Simulation summary

Sn in Fm-3m was studied in r²SCAN (remark: doubtful), where its mean Fermi velocity equals 15.64 10⁵ m/s.

Within TPSS, NiBN2 in P-6m2 (remark: doubtful) is found to have a mean Fermi velocity of 3.587 10⁵ m/s.

Within PBE+D3(BJ), InBSb2 in P3m1 ((11-20) plane strained biaxially by -1.6%) is found to have a mean Fermi velocity of 4.396 10⁵ m/s.

Within RPBE, CoFe in Pm-3m (under uniaxial strain of +2% in the [111] direction) (remark: doubtful) is found to have a mean Fermi velocity of 3.842 10⁵ m/s.

CsCl-type RhMg was studied in SCAN, where its mean Fermi velocity equals 7.272 10⁵ m/s.

delafossite PdCrO2 (shear strain of +2.4% between the [0001] and [1-100] directions) was studied in GGA-PBE (remark: not the ground state), where its mean Fermi velocity equals 2.978 10⁵ m/s, its largest spin moment on one atom equals 2.753 μB, its energy relative to the unstrained cell equals 0.911 meV/atom and its shear stress equals 1.053 GPa. Experimentally, unstrained PdCrO2 (delafossite, R-3m) has an ordered moment of 2.2 μB (single crystal, for Cr, 2 K, single-crystal neutron diffraction).

RuGe2 in Fm-3m (keeping the RuCu2 lattice) was studied in GGA-PBEsol (remark: doubtful), where its mean Fermi velocity equals 4.997 10⁵ m/s.

Within GGA-PBEsol, layered LiNiO2 in R-3m (remark: doubtful) is found to have a mean Fermi velocity of 1.832 10⁵ m/s.

CuGaO2 in I4mm (at a pressure of 4 GPa) was studied in LDA, where its mean Fermi velocity equals 3.923 10⁵ m/s.

Within WC, L11 NiCu in R-3m (+1% biaxial strain in the (0001) plane) is found to have a mean Fermi velocity of 3.410 10⁵ m/s and a largest spin moment on one atom of 0.000 μB.

PbHgSe2 in R-3m was studied in GGA-PBEsol, where its mean Fermi velocity equals 5.192 10⁵ m/s.

Within GGA-PBE, Ag2GaSn in P-6m2 (remark: doubtful) is found to have a mean Fermi velocity of 9.200 10⁵ m/s.

Within LDA, CsCeO2 in P4/mmm (+2% uniaxial strain along [001], other dimensions held) is found to have a mean Fermi velocity of 1.115 10⁵ m/s, a largest spin moment on one atom of 0.205 μB, an energy relative to the unstrained cell of 1.003 meV/atom and a uniaxial stress, positive in tension of 0.898 GPa.

AuSn2 in Fm-3m (keeping the IrSn2 lattice) was studied in PBEsol+SOC (remark: doubtful), where its mean Fermi velocity equals 9.224 10⁵ m/s.

MnCoPtNi in Pmmm ((001) plane strained biaxially by +1.5%) was studied in GGA-PBEsol, where its mean Fermi velocity equals 2.564 10⁵ m/s, its largest spin moment on one atom equals 2.992 μB and its energy relative to the unstrained cell equals 3.576 meV/atom.

Pd2GeSi in P4mm was studied in GGA-PBE, where its mean Fermi velocity equals 7.397 10⁵ m/s.